Computed values

When HfTiSi2 (Amm2) is calculated with GGA-PBEsol, the N(E) within ~0.2 eV of E_F is 0.309 states/eV per atom, the mean magnitude of the group velocity on the Fermi surface is 3.906 10⁵ m/s, the free-carrier plasma energy averaged over all directions is 3.255 eV and the mean ρ_0 × λ over crystal directions is 23.44 10⁻¹⁶ Ω m².

We ran MS1 on yttrium scandium sulfide (YSc₂S₃) (P3̄m1) and found that its N(E) within ~0.2 eV of E_F is 0.491 states/eV per atom.

We ran r²SCAN on L10 NiFe and found that its N(E) within ~0.2 eV of E_F is 0.629 states/eV per atom, its mean magnitude of the group velocity on the Fermi surface is 4.891 10⁵ m/s, its spin polarisation of the electronic states near the Fermi level is -52.84 % and its largest single-site spin moment (m_max) is 2.964 μB. Measurements on Fe0.5Ni0.5 (alloy, Fm-3m) find an ordered moment of 2.6 μB (for Fe, neutron diffraction and magnetometry).

When lanthanum rhodium germanide (La₂Rh₃Ge) (R3̄m) ((0001) in-plane biaxial strain of -3%) is calculated with r²SCAN, the N(E) within ~0.2 eV of E_F is 0.515 states/eV per atom, the strain energy is 22.27 meV per atom and the half-trace of the in-plane stress tensor (compression negative) is -6.489 GPa.

We ran r²SCAN on the Ba-Pd-Cu-Ga compound BaPdCuGa (R3m) ((0001) in-plane biaxial strain of +1.5%) and found that its N(E) within ~0.2 eV of E_F is 0.570 states/eV per atom, its mean magnitude of the group velocity on the Fermi surface is 5.306 10⁵ m/s, its strain energy is 5.008 meV per atom and its half-trace of the in-plane stress tensor (compression negative) is 2.336 GPa.

When HfTi3Zn2 (P4mm) is calculated with r²SCAN, the N(E) within ~0.2 eV of E_F is 0.844 states/eV per atom, the free-carrier plasma energy averaged over all directions is 3.733 eV, the in-plane Drude plasma frequency is 4.053 eV, the bare c-axis plasma frequency ω_p,c is 2.992 eV, the mean ρ_0 × λ over crystal directions is 11.84 10⁻¹⁶ Ω m² and the ρλ figure of merit for basal-plane transport is 10.13 10⁻¹⁶ Ω m².

We ran GGA-PBEsol on the V-Ir compound VIr₃ (Pmmn) and found that its N(E) within ~0.2 eV of E_F is 0.579 states/eV per atom and its relative energy E_rel (reference: P63/mmc structure) is 51.49 meV per atom.

When TaIrGa5 (P4/mmm) is calculated with BEEF-vdW (remark: doubtful), the N(E) within ~0.2 eV of E_F is 0.453 states/eV per atom.

When Hf₂V₂C₃N (Pmmm) is calculated with HSE, the N(E) within ~0.2 eV of E_F is 0.263 states/eV per atom.

When TiMn2Ga (Fm-3m) is calculated with OFR2 (remark: doubtful), the N(E) within ~0.2 eV of E_F is 0.450 states/eV per atom, the mean magnitude of the group velocity on the Fermi surface is 2.065 10⁵ m/s, the spin polarisation of the electronic states near the Fermi level is -81.12 % and the largest single-site spin moment (m_max) is 1.912 μB.

We ran v2-sregTM on VP (P-6m2) and found that its N(E) within ~0.2 eV of E_F is 0.318 states/eV per atom and its mean magnitude of the group velocity on the Fermi surface is 2.747 10⁵ m/s.

We ran AM05 on the Pt-Pd compound PtPd₂ (Cmcm) and found that its N(E) within ~0.2 eV of E_F is 1.981 states/eV per atom.

We ran N12 on the Nb-Ir-Pd compound Nb₂IrPd (P4/mmm) and found that its N(E) within ~0.2 eV of E_F is 0.804 states/eV per atom, its mean magnitude of the group velocity on the Fermi surface is 4.814 10⁵ m/s, its free-carrier plasma energy averaged over all directions is 6.358 eV, its in-plane Drude plasma frequency is 6.758 eV, its bare c-axis plasma frequency ω_p,c is 5.471 eV and its mean ρ_0 × λ over crystal directions is 6.694 10⁻¹⁶ Ω m².

We ran DFT-LDA on HfPtAgCu (I-4m2) and found that its N(E) within ~0.2 eV of E_F is 0.488 states/eV per atom and its mean magnitude of the group velocity on the Fermi surface is 2.998 10⁵ m/s.

When the Ni-Al compound Ni₃Al (Fm3̄m) is calculated with OFR2, the N(E) within ~0.2 eV of E_F is 0.733 states/eV per atom and the mean magnitude of the group velocity on the Fermi surface is 2.948 10⁵ m/s.

We ran r²SCAN on the Ni-Al compound Ni₇Al (I4/mmm) and found that its N(E) within ~0.2 eV of E_F is 0.962 states/eV per atom, its spin polarisation of the electronic states near the Fermi level is -58.46 % and its largest single-site spin moment (m_max) is 0.747 μB.

When zirconium tantalum silicide (ZrTa₂Si₂) (P4/mbm) is calculated with r²SCAN+SOC, the N(E) within ~0.2 eV of E_F is 0.214 states/eV per atom.

We ran MS-B86bl on the Sc-Nb-Cr compound ScNbCr₄ (F4̄3m) and found that its N(E) within ~0.2 eV of E_F is 0.559 states/eV per atom.

We ran r²SCAN on zirconium tantalum carbide (ZrTa₂C) (Cmmm) ((001) in-plane biaxial strain of +1%) and found that its N(E) within ~0.2 eV of E_F is 0.546 states/eV per atom, its mean magnitude of the group velocity on the Fermi surface is 3.773 10⁵ m/s, its strain energy is 4.437 meV per atom and its half-trace of the in-plane stress tensor (compression negative) is 4.251 GPa.

When lead iron oxide (PbFeO₃) (Pm3̄m) is calculated with PBEsol+SOC, the N(E) within ~0.2 eV of E_F is 0.296 states/eV per atom, the largest single-site spin moment (m_max) is 2.828 μB and the magnitude of the largest atomic orbital magnetic moment is 0.030 μB. When PbFeO3 (charge-ordered orthorhombic perovskite superstructure, Cmcm) is measured, the ordered moment is 3.8 μB (for Fe, 2 K, neutron powder diffraction).

When TiGe2 (P6222) is calculated with PBEsol+SOC, the N(E) within ~0.2 eV of E_F is 0.461 states/eV per atom.

When Cu₂ZnGeSe₃Te (Cm) is calculated with r²SCAN, the N(E) within ~0.2 eV of E_F is 0.029 states/eV per atom.

When Pt2Mo-type VNi₂ (Immm) ((010) in-plane biaxial strain of -1.6%) is calculated with GGA-PBEsol, the N(E) within ~0.2 eV of E_F is 0.821 states/eV per atom, the mean magnitude of the group velocity on the Fermi surface is 3.697 10⁵ m/s, the strain energy is 4.192 meV per atom and the half-trace of the in-plane stress tensor (compression negative) is -3.977 GPa.

When the Ag-Cu-Al compound Ag₃CuAl₂ (Pm) is calculated with WC, the N(E) within ~0.2 eV of E_F is 0.249 states/eV per atom.

We ran HSE on B2 CoFe ((111) in-plane biaxial strain of -2%) and found that its N(E) within ~0.2 eV of E_F is 0.135 states/eV per atom, its spin polarisation of the electronic states near the Fermi level is 65.22 %, its largest single-site spin moment (m_max) is 3.317 μB, its strain energy is 12.16 meV per atom and its half-trace of the in-plane stress tensor (compression negative) is -8.774 GPa. As measured, unstrained CoFe (Pm-3m) has an ordered moment of 2.9 μB (for Fe).

We ran WC on CaZn₂SiAs (I4mm) and found that its N(E) within ~0.2 eV of E_F is 0.320 states/eV per atom.

We ran r²SCAN+SOC on Sr₂Mg₂PdPtSi₄ (C222) and found that its N(E) within ~0.2 eV of E_F is 0.307 states/eV per atom.

We ran GGA-PBEsol on B19 VPt (+3% uniaxial deformation along [001]) and found that its N(E) within ~0.2 eV of E_F is 1.008 states/eV per atom, its mean magnitude of the group velocity on the Fermi surface is 3.109 10⁵ m/s, its strain energy is 12.82 meV per atom and its uniaxial normal stress (compression negative) is 9.663 GPa.

When the Mg-Ti-Ga compound MgTiGa₂ (P4/mmm) (+1.6% uniaxial deformation along [001]) is calculated with mTASK, the N(E) within ~0.2 eV of E_F is 0.323 states/eV per atom and the mean magnitude of the group velocity on the Fermi surface is 5.903 10⁵ m/s.

We ran HSE on alpha-Ta (-1.2% uniaxial deformation along [111]) and found that its N(E) within ~0.2 eV of E_F is 1.063 states/eV per atom, its mean magnitude of the group velocity on the Fermi surface is 7.108 10⁵ m/s, its strain energy is 1.366 meV per atom and its uniaxial normal stress (compression negative) is -2.304 GPa.

When the Ta-Au-Pt-Pd compound TaAuPtPd (I4̄m2) is calculated with optPBE-vdW, the N(E) within ~0.2 eV of E_F is 0.877 states/eV per atom and the mean magnitude of the group velocity on the Fermi surface is 2.505 10⁵ m/s.

When gold copper tin antimonide (Au₂Cu₂SnSb) (I4mm) ((001) in-plane biaxial strain of -1%) is calculated with r²SCAN-L, the N(E) within ~0.2 eV of E_F is 0.319 states/eV per atom.